| Crystal | Symmetry | Case | Method | Remark | Result | measured |
|---|---|---|---|---|---|---|
| Ga5P2As2Sb | R3m | - | MACE-MPA-0+D3(BJ) (machine-learned potential) | without LO-TO splitting | top optical phonon 368 cm-1 | - |
| Sn2CdMgO6 | R3 | (0001) biaxial strain, ε∥ = +2%, ε⊥ = 0 | GGA-PBE | - | mean electron mass 0.20 m_e | - |
| 1T-HfS2 | P-3m1 | -2.4% biaxial strain in the (0001) plane | revPBE | - | calculated band gap 0.64 eV | unstrained HfS2 (P-3m1): band gap = 2.02 eV (300 K, transmittance and thermoreflectance) |
| Zn2AgAu | Fm-3m | (001) biaxial strain, ε∥ = +2.4%, ε⊥ = 0 | SevenNet-l3i5 (machine-learned potential) | without LO-TO splitting | top optical phonon 123 cm-1 | - |
| AlBP2 | C2/m | - | GGA-PBEsol | - | density of states within about 0.2 eV of the Fermi level 0.258 states/eV per atom | - |
| ZnMg2O3 | Immm | (010) biaxial strain, ε∥ = -2.4%, ε⊥ = 0 | GGA-PBEsol | - | calculated band gap 3.17 eV | - |
| ZrCuLi2NaSe4 | P-42m | - | PET-OMat-S (machine-learned potential) | - | shear modulus (Hill average) 7.70 GPa; Young's modulus (Hill average) 20.95 GPa; elastic constant C11 42.57 GPa; elastic constant C12 12.80 GPa; elastic constant C13 14.97 GPa; elastic constant C33 55.53 GPa | - |
| Zr2Ti2VN5 | R-3m | +1.6% biaxial strain in the (0001) plane, other dimensions held | GGA-PBEsol | - | density of states within about 0.2 eV of the Fermi level 0.501 states/eV per atom; energy relative to the unstrained cell 9.855 meV/atom; mean in-plane stress, positive in tension 9.628 GPa | - |
| MoWSi4 | P2 | - | PET-OMat-S+D3(BJ) (machine-learned potential) | without LO-TO splitting | top optical phonon 447 cm-1 | - |
| lead zirconate titanate 50/50 (Pb2ZrTiO6) | P4/mmm | - | MACE-MPA-0+D3(BJ) (machine-learned potential) | without LO-TO splitting | top optical phonon 738 cm-1 | - |
| Ni2V2Ta2O9 | P-3c1 | - | PBE+U | - | energy of formation -2.48 eV/atom | - |
| Sb2SeTe2 | - | two-dimensional structure, +3% in-plane biaxial strain | LAK | doubtful | electron affinity 4.29 eV | - |